TaWCo₆ in P6̄m2, hexagonal, +2% biaxial strain in the (10-10) plane, other dimensions held | PBE | maximum local spin moment 0.547 μ_B | direction-averaged in-plane stress σ_ip (positive for tension) 10.59 GPa
sodium iron trifluoride (NaFeF₃) in Cmcm, orthorhombic, +1.5% biaxial strain in the (010) plane | PBE | maximum local spin moment 3.565 μ_B [measured: unstrained NaFeF3 (Pnma): ordered moment = 4.242 μB (for Fe, powder neutron diffraction)]